{"formula": "Al3PAsSb", "sg": "P1", "case": "Ge substituting for Al (site 6 of 6), 1 in 24", "xc": "HSE06", "theoretical maximum bandgap in the neighbourhood of the Fermi energy [eV]": 1.285, "theoretical energy of the lowest unoccupied state relative to the highest occupied state [eV]": 0.000}
{"formula": "(100)-oriented monoclinic Nb5HfC4 surface", "sg": "C2/m", "case": "6.6 Å thin film", "xc": "r2SCAN", "E_surf [J/m²]": 2.28}
{"formula": "triclinic ordered In0.25Al0.75P0.5As0.5", "sg": "P1", "case": "Si substituting for P (SiP) (next to 3 Al and 1 In), substituted fraction x = 1/12", "xc": "PET-OMat-S (machine-learned potential)", "substitution energy [eV]": 1.71}
{"formula": "tetragonal Rh2ZrSc", "sg": "P4/mmm", "xc": "r2SCAN", "electronic density of states near the Fermi level (within about 0.4 eV) [states/eV per atom]": 0.711}
{"formula": "monoclinic potassium tetrafluoromanganate(III)", "sg": "P2_1/c", "case": "neutral K self-interstitial (K_i), 24-atom host supercell", "xc": "HSE06", "theoretical maximum bandgap in the neighbourhood of the Fermi energy [eV]": 1.399, "theoretical energy of the lowest unoccupied state relative to the highest occupied state [eV]": 0.406, "total magnetic moment per cell [μB]": 17, "largest atomic spin magnetic moment [μB]": 4.449}
{"formula": "monoclinic NiCu2GeO5", "sg": "C2/m", "xc": "r2SCAN", "ρ [g cm⁻³]": 5.340, "mean NN distance [Å]": 1.834, "unit-cell parameter a [Å]": 9.543, "lattice parameter b [Å]": 6.283, "length of lattice vector c [Å]": 7.993, "β (conventional cell) [degrees]": 118.5}
{"formula": "tetragonal In3Sc2La", "sg": "P4/mmm", "case": "Ti substituting for Sc (TiSc), substituted fraction x = 1/8", "xc": "r2SCAN", "electronic density of states near the Fermi level (within about 0.4 eV) [states/eV per atom]": 0.800}
{"formula": "Li3HTeO4", "sg": "P21/m", "case": "neutral O vacancy (next to 1 H), 36-atom cell, from the pure elements", "xc": "SevenNet-0+D3(BJ) (machine-learned potential)", "formation energy E_f [eV]": 4.33}
{"formula": "TiSn4S5Se5", "sg": "Cm", "xc": "HSE06+D3(BJ)", "electron effective mass m* [m₀]": 1.55}
{"formula": "HgPtCl6", "sg": "C2/m", "case": "sheet, 2 layers", "xc": "vdW-DF2", "electron affinity [eV]": 5.62}
{"formula": "tetragonal PtIrScMg", "sg": "P4mm", "case": "neutral missing Ir atom (VIr), 32-atom host supercell, chemical potentials taken from the elemental phases", "xc": "SCAN", "remark": "doubtful: it includes the strain energy of another functional's geometry", "formation energy E_f [eV]": 1.85}
{"formula": "tetragonal In5Ti2", "sg": "P4/mbm", "case": "Nb substituting for Ti (NbTi), substituted fraction x = 1/8", "xc": "PET-MAD-S 1.6 (machine-learned potential)", "substitution energy [eV]": 0.20}
{"formula": "AlB2-type scandium diboride", "case": "C substituting for B (CB), substituted fraction x = 1/16", "xc": "SOGGA11", "electronic density of states near the Fermi level (within about 0.4 eV) [states/eV per atom]": 0.299}
{"formula": "cubic Cu5Ti", "sg": "F-43m", "xc": "SevenNet-l3i5 (machine-learned potential)", "longitudinal acoustic velocity (polycrystalline average) [km/s]": 5.424, "S-wave velocity of the polycrystalline material [km/s]": 2.569, "θD^el [K]": 367.2}
{"formula": "Rb2K2OBr2", "sg": "I4/mmm", "xc": "LDA", "mean atomic volume [Å3/atom]": 30.1}
{"formula": "Sr3Au2In7", "sg": "C2/m", "case": "(100) surface, 15.0 Å film", "xc": "PBEsol", "work function Φ [eV]": 3.51}
{"formula": "TbCuSb2", "sg": "P4/nmm", "xc": "PBEsol", "unit-cell parameter a [Å]": 4.281, "length of lattice vector c [Å]": 9.530, "ρ [g cm⁻³]": 8.861, "mean NN distance [Å]": 2.857, "minimum atomic pair distance r_min [Å]": 2.632, "experiment": "a = 4.253, c = 9.879 Å (diffraction)"}
{"formula": "α-VSr2O4", "xc": "PBEsol", "remark": "doubtful: differences from other cells or methods may come from unequal k-meshes, smearings or other settings", "net magnetization [μ_B/atom]": 0.11}
{"formula": "IrNiCu2Ag3", "sg": "Cm", "xc": "HSE06", "mean atomic volume [Å3/atom]": 14.4}
{"formula": "B3AlNP3", "sg": "Amm2", "xc": "GFN1-xTB (tight binding)", "theoretical band gap [eV]": 1.18}
{"formula": "trigonal ZnHg2STe2", "sg": "P3m1", "case": "Cu substituting for Hg (CuHg) (next to 4 Te), substituted fraction x = 1/8", "xc": "WC", "remark": "doubtful: the moment doesn't fit the electron count, so bands are partly filled on this k-mesh", "total magnetic moment per cell [μB]": 0.633, "largest atomic spin magnetic moment [μB]": 0.085}
{"formula": "Nb2TiC3", "sg": "C2/m", "xc": "HSE06", "electronic density of states near the Fermi level (within about 0.4 eV) [states/eV per atom]": 0.271}
{"formula": "cubic ordered Li2RhAl0.25Ga0.75", "sg": "P-43m", "case": "Cd substituting for Ga (CdGa), substituted fraction x = 1/6", "xc": "optB88-vdW", "electronic density of states near the Fermi level (within about 0.4 eV) [states/eV per atom]": 0.326}
{"formula": "rhombohedral tantalum disulfide", "sg": "R-3m", "case": "Pt substituting for Ta (PtTa), substituted fraction x = 1/8", "xc": "r2SCAN+rVV10", "unit-cell parameter a [Å]": 3.382, "length of lattice vector c [Å]": 35.94, "average distance from the impurity site to the 6 nearest atoms [Å]": 2.460, "lattice volume change on a per-atom basis [%]": 0.146}